First-principles data

compound, symmetry, system, functional, result, lab value
HfTiSe4, I-4m2, at 5 GPa, DFT (PBEsol), unit-cell parameter a 5.085 Å; c 9.789 Å; ρ 7.116 g/cm3; average nearest-neighbor distance ⟨dNN⟩ 2.527 Å; mean distance between the selenium site and the 3 closest atoms 2.547 Å, -
anatase TiO2, -, at a pressure of 10 GPa, PET-MAD-S 1.6 (machine-learned potential), volume 10.7 Å3/atom, "TiO2 (I41/amd) at ambient pressure: volume 11.37 Å³/atom (298 K, diffraction)"